Calculated properties

Q: What does r²SCAN+SOC give for Hf substituting for Nb (site 2 of 2) in TaNb5Ir2 in P-4m2 (1 in 20) (remark: doubtful: it includes the strain energy of another functional's geometry)?
A: The substitution energy E$_{sub}$ is -0.18 eV.

Q: What does hybrid DFT (HSE06) give for a (100)-oriented surface of Ba$_2$HgPSb in P2$_1$/m (7.6 Å thick)?
A: The average nearest-neighbour interatomic distance is 2.848 Å, the film thickness t from the outermost nuclear positions is 5.528 Å and the smallest interatomic separation is 2.503 Å.

Task: estimate the HSEsol result for the (1 0 0) surface of CaNO2Ta in I4/mcm (5.4 Å film).
Answer: electron affinity χ 2.21 eV

Task: estimate the DFT (LDA) result for the (100) surface of HfO2 in C2/m (10.3 Å film).
Answer: electron affinity χ 3.15 eV
In the lab, HfO2 (phase not stated) shows an electron affinity of 2.7 eV.

Task: estimate the hybrid DFT (HSE06) result for $\mathrm{Sb_{W}}$ (site 3 of 3) in ordered W$_{0.75}$Mo$_{0.25}$S$_{0.5}$Te$_{1.5}$ in Pmm2 (site fraction 1/6) (remark: doubtful: it includes the strain energy of another functional's geometry).
Answer: substitution energy E$_{sub}$ 3.23 eV

Q: What does r²SCAN+SOC give for Sc4SbTe3 in Pmm2?
A: The density of states within about 0.4 eV of the Fermi energy is 0.598 states/eV per atom.

Q: What does DFT-PBEsol give for a (100)-oriented surface of CuAl$_{11}$ in C2/m (7.2 Å thick)?
A: The surface formation energy is 0.84 J/m2.

Q: What does vdW-DF-cx give for the (110) surface of ZrCu2In in Fm-3m (6.7 Å film) (remark: doubtful: it includes the strain energy of another functional's geometry)?
A: The surface formation energy is 1.95 J/m2.

Q: What does GW (G₀W₀@HSE06) give for cubic BaZrO3 in Pm-3m?
A: The calculated largest E$_g$ near the Fermi energy is 4.913 eV and the calculated energy gap between occupied and unoccupied states is 4.913 eV.
In experiments on it, the band gap is 4.97 eV (powder, 295 K, diffuse reflectance).

Task: estimate the hybrid DFT (HSE06) result for $\mathrm{Mo_{V}}$ in MnBiVO$_5$ in P$\bar{1}$ (site fraction 1/4).
Answer: lattice parameter a 5.411 Å, lattice constant b 7.015 Å, lattice constant c 7.025 Å, average distance from the dopant site to its 4 nearest neighbors 1.821 Å and relative change in volume per atom 0.988 %

Task: estimate the hybrid DFT (HSE06) result for a (110) film of MnCo2Al (about 10 Å thick, with Zn for the outermost Al).
Answer: density of states within about 0.2 eV of the Fermi energy 0.370 states/eV per atom, electron spin polarization in an energy window around E$_F$ -30.21 % and maximum site-projected spin moment 3.838 μB

Task: estimate the hybrid DFT (HSE06) result for the (11-20) surface of InAu2Sb in R-3m (10.4 Å film).
Answer: vacuum work function 4.51 eV

Task: estimate the DFT-PBEsol result for the (11-20) surface of Ta4AuC2As in P-6m2 (6.5 Å film).
Answer: surface formation energy 2.70 J/m2

Q: What does TM give for a (110)-oriented surface of ZrTa$_2$NbN$_4$ in P4mm (11.0 Å thick) (remark: doubtful: it includes the strain energy of another functional's geometry)?
A: The surface formation energy is 1.53 J/m2.

Task: estimate the DFT (r2SCAN) result for a neutral O vacancy (site 1 of 4) in CuPbAsO4 in P-1 (28-atom cell).
Answer: mean outward relaxation of the nearest neighbours around the defect -0.229 Å and maximum host-atom displacement 0.245 Å

Task: estimate the r²SCAN50 result for vanadium incorporated on the Zn sublattice in ilmenite-type zinc metatitanate in R$\bar{3}$ (x_V = 7.14%).
Answer: calculated energy gap between occupied and unoccupied states 5.869 eV, total magnetic moment per cell 3 μB and maximum site-projected spin moment 2.443 μB

Task: estimate the DFT (r2SCAN) result for $\mathrm{As_{S}}^{×}$ in LaAsS in Pnma (48-atom supercell).
Answer: calculated energy gap between occupied and unoccupied states 0.000 eV

Q: What does SCAN give for $\mathrm{Va_{Mg}}^{×}$ in ordered MgIn$_{0.5}$Al$_{1.5}$O$_4$ in C2/m (28-atom supercell)?
A: The total magnetic moment per cell is 2 μB and the maximum site-projected spin moment is 0.478 μB.

Q: What does HSE12s give for the (010) surface of NaSnF2Br in P21/m (6.1 Å film) (remark: doubtful: it includes the strain energy of another functional's geometry)?
A: The surface formation energy is 0.18 J/m2.

Q: What does r²SCAN+SOC give for $\mathrm{Re_{Si}}^{×}$ (6-fold site) in TaReSi in P31m (27-atom supercell)?
A: The density of states within about 0.4 eV of the Fermi energy is 0.511 states/eV per atom.

Q: What does HSEsol give for $\mathrm{As_{O}}$ (next to 2 Zr) in Ruddlesden-Popper Ba$_2$ZrO$_4$ in I4/mmm (site fraction 1/20) (remark: doubtful: the cells may be in different spin or electronic states, so their differences needn't come from the stated change)?
A: The calculated largest E$_g$ near the Fermi energy is 1.652 eV and the calculated energy gap between occupied and unoccupied states is 1.375 eV.

Task: estimate the DFT (r2SCAN) result for $\mathrm{Va_{Ga}}^{×}$ in Ti$_2$Ru$_3$Ga in P4/mmm (24-atom supercell).
Answer: mean outward relaxation of the nearest neighbours around the defect -0.014 Å and maximum host-atom displacement 0.063 Å

Task: estimate the r²SCAN+D3(BJ)-ATM result for a (110)-oriented surface of TiTaNb$_2$N$_4$ in P4mm (4.3 Å thick).
Answer: surface formation energy 1.62 J/m2

Q: What does DFT (r2SCAN) give for ScAsS in P4/nmm?
A: The V/N is 18.1 Å³/atom.